{"compound": "AcNaFr₂Cl₆", "space_group": "Fm3̄m", "method": "DD-RSH-CAM with spin-orbit coupling", "calculated E_g [eV]": 8.35}
{"compound": "CoB₂O₃F₂", "space_group": "R32", "method": "r2SCAN+U+rVV10", "calculated E_g [eV]": 3.52}
{"compound": "Li₄K₂Te₃", "space_group": "Pnma", "method": "DD-r2SCANH with spin-orbit coupling", "calculated E_g [eV]": 4.04}
{"compound": "Tm₂BaS₄", "space_group": "Pnma", "method": "HSE06", "remark": "4f levels left out", "calculated E_g [eV]": 2.62}
{"compound": "yttrium oxide hydroxide", "space_group": "Pmn2₁", "method": "r²SCAN", "calculated E_g [eV]": 4.79}
{"compound": "chromous orthosilicate", "space_group": "Fddd", "method": "r2SCAN+U", "calculated E_g [eV]": 2.70}
{"compound": "ordered TaI₀.₅Cl₀.₅", "space_group": "P6̄", "method": "HSE06", "calculated E_g [eV]": 0.00}
{"compound": "double perovskite caesium silver indium bromide", "method": "HSEsol", "calculated E_g [eV]": 1.25, "experiment": "optical gap 2.36 eV (powder, diffuse reflectance)"}
{"compound": "Cs₃SbF₆", "space_group": "Fm3̄m", "method": "PBE", "calculated E_g [eV]": 3.82}
{"compound": "Al₂NaKS₄", "space_group": "P2₁", "method": "HSE06", "calculated E_g [eV]": 4.73}
{"compound": "double perovskite strontium aluminum tantalate", "space_group": "Fm3̄m", "method": "HSE06", "calculated E_g [eV]": 5.27}
{"compound": "Rb2PuCl6", "space_group": "P63mc", "method": "r2SCAN+rVV10", "calculated E_g [eV]": 1.22}
{"compound": "Sc₅Cu₄O₁₀", "space_group": "C2/m", "method": "PBE", "calculated E_g [eV]": 0.00}
{"compound": "V₂O₃F", "space_group": "Imma", "method": "r2SCAN+U", "calculated E_g [eV]": 0.40}
{"compound": "Sc₃Pt₂Rb₃S₁₀", "space_group": "Cm", "method": "HSE06", "calculated E_g [eV]": 1.77}
{"compound": "CuAuS4", "space_group": "P21/m", "method": "HSE06", "calculated E_g [eV]": 0.66}